Calculated properties

We ran DFT (PBEsol) on Ta3VO10 (Pm) and found that its calculated widest gap in the density of states around E_F is 1.502 eV and its calculated energy gap between occupied and unoccupied states is 1.502 eV.
We ran DFT (PBE) on a boron substitutional on zinc in ilmenite-type ZnGeO3 (site fraction 1/8) and found that its calculated widest gap in the density of states around E_F is 1.912 eV and its calculated energy gap between occupied and unoccupied states is 0.000 eV.
We ran BLYP on rutile TiO2 (P42/mnm) and found that its calculated widest gap in the density of states around E_F is 1.844 eV and its calculated energy gap between occupied and unoccupied states is 1.844 eV. Measurements on it find a band gap of 3.02 eV (rutile, direct).
When a copper substitutional on zinc (site 4 of 5) in MgZn5S6 (Cm) (site fraction 1/15) is calculated with hybrid DFT (HSE06), the calculated widest gap in the density of states around E_F is 2.271 eV, the calculated energy gap between occupied and unoccupied states is 0.950 eV, the total spin moment m_s of the cell is 1 Bohr magnetons and the largest on-site spin moment is 0.496 Bohr magnetons.
We ran HSE06@PBE on ordered Ga0.5Al0.5P0.5As0.5 (R3m) and found that its calculated widest gap in the density of states around E_F is 2.014 eV and its calculated energy gap between occupied and unoccupied states is 2.014 eV.
We ran AM05 on ordered Sc0.6Al0.4N (R-3m) and found that its calculated widest gap in the density of states around E_F is 0.403 eV and its calculated energy gap between occupied and unoccupied states is 0.403 eV.
When In substituting for Si in SnSiO4 (C2221) (1 in 4) is calculated with hybrid DFT (HSE06), the calculated widest gap in the density of states around E_F is 3.390 eV, the calculated energy gap between occupied and unoccupied states is 0.380 eV, the total spin moment m_s of the cell is 1 Bohr magnetons and the largest on-site spin moment is 0.342 Bohr magnetons.
We ran DFT (LDA) on an isolated sheet of InGa2Al3Te6 and found that its calculated widest gap in the density of states around E_F is 1.648 eV and its calculated energy gap between occupied and unoccupied states is 1.648 eV.
We ran DFT (r2SCAN) on a chlorine substitutional on selenium in ZnAlInSe4 (I-4) (site fraction 1/20) and found that its calculated widest gap in the density of states around E_F is 1.225 eV and its calculated energy gap between occupied and unoccupied states is 0.397 eV.
We ran HSEsol on Bi substituting for Te (next to 3 Cd and 1 Mg) in MgCdTe2 (P3m1) (1 in 18) and found that its calculated widest gap in the density of states around E_F is 1.072 eV, its total spin moment m_s of the cell is 1 Bohr magnetons and its largest on-site spin moment is 0.362 Bohr magnetons.
We ran PBE0@PBE on a nitrogen substitutional on oxygen (site 5 of 5) in matteuccite (NaH3SO5) (with 5% nitrogen) (remark: doubtful) and found that its calculated widest gap in the density of states around E_F is 5.342 eV.
We ran r²SCAN+D4 on ordered Sr0.5Ca0.5S0.5Te0.5 (R3m) and found that its calculated widest gap in the density of states around E_F is 1.927 eV and its calculated energy gap between occupied and unoccupied states is 1.927 eV.
We ran DFT (PBEsol) on Ga3P2As (P3m1) and found that its calculated widest gap in the density of states around E_F is 1.150 eV and its calculated energy gap between occupied and unoccupied states is 1.150 eV.
We ran hybrid DFT (HSE06) on an arsenic substitutional on sulfur (site 3 of 3) in ordered MgS0.375Se0.625 (R3m) (with 11.1% arsenic) and found that its calculated widest gap in the density of states around E_F is 1.734 eV, its calculated energy gap between occupied and unoccupied states is 1.458 eV, its total spin moment m_s of the cell is 1 Bohr magnetons and its largest on-site spin moment is 0.339 Bohr magnetons.
We ran r²SCANh+D4 on In2O3 (R3m) and found that its calculated widest gap in the density of states around E_F is 1.873 eV and its calculated energy gap between occupied and unoccupied states is 1.873 eV. Experiment gives In2O3 (bixbyite) a band gap of 2.7 eV (approximate, at zone centre, ARPES).
We ran hybrid DFT (HSE06) on Si substituting for B in BN (F-43m) (1 in 27) and found that its calculated widest gap in the density of states around E_F is 5.375 eV and its calculated energy gap between occupied and unoccupied states is 0.000 eV. In the lab, undoped BN (cubic, F-43m) shows a band gap of 6.36 eV (indirect).
We ran MS2 on a neutral native aluminum interstitial in Al6PAs5 (Pm) (24-atom host supercell) and found that its calculated widest gap in the density of states around E_F is 0.251 eV and its calculated energy gap between occupied and unoccupied states is 0.000 eV.
We ran DFT (PBEsol) on an indium substitutional on germanium (site 6 of 8) in SiGe2N4 (P1) (site fraction 1/8) and found that its calculated widest gap in the density of states around E_F is 2.593 eV and its calculated energy gap between occupied and unoccupied states is 0.000 eV.
When a neutral In-on-Ga antisite in InGaAl2O6 (R3) (40-atom cell) is calculated with DFT (PBE), the calculated widest gap in the density of states around E_F is 2.918 eV and the calculated energy gap between occupied and unoccupied states is 2.918 eV.
We ran rev-vdW-DF2 on W2Se3Te (P-3m1) and found that its calculated widest gap in the density of states around E_F is 0.537 eV and its calculated energy gap between occupied and unoccupied states is 0.537 eV.
We ran PBE+D3(BJ) on BiSb3S3Te3 (R3m) and found that its calculated widest gap in the density of states around E_F is 0.317 eV and its calculated energy gap between occupied and unoccupied states is 0.317 eV.
When a platinum substitutional on iron in mawbyite (H2PbFe2As2O10) (with 25% platinum) is calculated with revPBE (remark: not the ground state), the calculated widest gap in the density of states around E_F is 0.236 eV and the calculated energy gap between occupied and unoccupied states is 0.000 eV.
When a neutral sulfur vacancy (site 2 of 4) in ordered Cd0.25Zn0.75S (P3m1) (32-atom host supercell) is calculated with WC, the calculated widest gap in the density of states around E_F is 1.368 eV and the calculated energy gap between occupied and unoccupied states is 1.368 eV. In the lab, Cd0.25Zn0.75S (alloy, P63mc) shows a band gap of 3.2 eV (film, optical absorption).
When ordered Ge1.5Si1.5N4 (Pm) is calculated with DFT (PBEsol), the calculated widest gap in the density of states around E_F is 2.907 eV and the calculated energy gap between occupied and unoccupied states is 2.907 eV.
When a bismuth substitutional on antimony (next to 6 Te) in GeSb2STe3 (R3m) (site fraction 1/8) is calculated with GLLB-SC, the calculated widest gap in the density of states around E_F is 0.266 eV and the calculated energy gap between occupied and unoccupied states is 0.266 eV.
When Zn substituting for Ga (site 1 of 2) in GaAlN2 (Cm) (1 in 8) is calculated with DFT (PBEsol), the calculated widest gap in the density of states around E_F is 2.614 eV and the calculated energy gap between occupied and unoccupied states is 0.000 eV.
We ran rSCAN on a neutral indium vacancy in ordered Cd0.5Zn0.5In2O4 (F-43m) (28-atom host supercell) and found that its calculated widest gap in the density of states around E_F is 1.110 eV and its calculated energy gap between occupied and unoccupied states is 0.000 eV.
We ran PBE+D3(BJ) on an aluminum substitutional on tin (next to 5 S and 1 Se) in SnSSe (P1) (site fraction 1/8) and found that its calculated widest gap in the density of states around E_F is 0.515 eV and its calculated energy gap between occupied and unoccupied states is 0.000 eV. As measured, SnSSe (alloy, P-3m1) has a band gap of 1.59 eV (nanostructure, diffuse reflectance).
When a neutral Br interstitial in matlockite-type BaFBr (P4/nmm) (24-atom cell) is calculated with WC, the calculated widest gap in the density of states around E_F is 2.989 eV and the calculated energy gap between occupied and unoccupied states is 0.000 eV. Measurements on undoped BaFBr (P4/nmm) find a band gap of 8.3 eV (excitation spectrum threshold).
When CdZn2O3 (P21) is calculated with hybrid DFT (HSE06), the calculated widest gap in the density of states around E_F is 1.812 eV and the calculated energy gap between occupied and unoccupied states is 1.812 eV.
When a neutral O vacancy (next to 1 Mg and 3 Zn) in MgZnO2 (Cm) (under +3% of biaxial strain in the (11-20) plane, 32-atom cell) is calculated with HSE06@PBE, the calculated widest gap in the density of states around E_F is 2.907 eV and the calculated energy gap between occupied and unoccupied states is 2.907 eV. In the lab, MgZnO2 (alloy, P63mc) shows a band gap of 4.5 eV (film).
We ran PBE+D3(BJ) on a sulfur substitutional on arsenic in wurtzite AlAs (site fraction 1/18) and found that its calculated widest gap in the density of states around E_F is 1.427 eV and its calculated energy gap between occupied and unoccupied states is 0.000 eV. Experimentally, undoped AlAs (F-43m) has a band gap of 2.16 eV.